DFT results

compound, space group, case, functional, remark, result, experimental value
10^16.4 cm⁻³ Na-doped SnS from growth at 700 °C and anion share 1, -, -, VASP (PBEsol with hybrid band edges), "in holes, at the solubility limit", doping limit in cm⁻³ (log10) 20.55, -
Na2Pt, "P6/mmm, No. 191", (11-21) slab, PBE, -, work function Φ 2.64 eV, -
10^19.6 cm⁻³ Nb-doped WS2 from growth at 600 °C and anion share 0.6, -, -, our DFT code (r2SCAN), -, log₁₀(p/cm⁻³) 19.17; acceptor ionisation energy 0.110 eV; supersaturation in energy terms -0.354 eV, -
RbZn2(SeO3)2(OH), P-1, -, r2SCAN, -, calculated band gap 4.73 eV, -
CsCl-type TmMg, -, (110) slab, r2SCAN, -, surface formation energy 1.10 J/m², -
Rb2PtH6, "P-3m1, No. 164", -, r2SCAN, -, calculated band gap 4.13 eV, -
YZrNi2, "Pmn21, No. 31", -, r2SCAN, -, formation energy per atom -0.40 eV per atom, -
lithium chloride, "Fm-3m, No. 225", -, HSE06+D3, -, V/N 15.6 A^3/atom, volume 17.00 Å³/atom (diffraction)
Hf2ReAl, "Fm-3m, No. 225", -, "a learned potential, on a structure that the potential relaxed and DFT didn't", -, "mean atomic volume of the structure optimised with a machine-learned potential and not with DFT 18.00 A^3/atom; formation energy from a machine-learning potential on its own relaxed structure without DFT relaxation -0.365 eV per atom; energy relative to competing phases from a machine-learning potential, on a geometry optimized with the potential but not with DFT 70 meV atom⁻¹", -
magnesium oxide, -, -, r2SCAN, -, formation energy per atom -3.00 eV per atom, "formation enthalpy -143.84 kcal/mol, or -3.1188 eV/atom (fcc, 298 K)"
LaInTe2, "R-3m, No. 166", -, r2SCAN+rVV10, -, mass per unit volume 5.77 g/cm^3; energy relative to the most stable decomposition products 104 meV atom⁻¹; cohesive energy 4.17 eV per atom, -
Ge knocked out of SiC at −2.5% strain, -, -, PBEsol Born-Oppenheimer dynamics with relativistic knock-on kinematics, -, threshold electron energy for displacement 520 keV, -
scheelite-type calcium selenate, -, -, r2SCAN, -, formation energy per atom -1.81 eV per atom, "CaSeO4 (phase not stated): formation enthalpy -265.25 kcal/mol, or -1.9171 eV/atom (298 K)"
"SiC: 4H-SiC with 1 B and 1 N added, and 1 C removed, structure 4008c5", -, -, our DFT code (PBEsol), -, ΔE vs. initial structure -2.17 eV, -
YAgTe2, "Pnma, No. 62", -, r2SCAN+rVV10, -, mass per unit volume 6.19 g/cm^3; energy relative to the most stable decomposition products 14 meV atom⁻¹; cohesive energy 4.20 eV per atom, "YAgTe2 (trigonal, CuScS2 type, P3m1): density 6.6 g/cm³ (X-ray)"
PuNiAl, "P-62m, No. 189", -, r2SCAN, -, formation energy per atom -0.47 eV per atom, -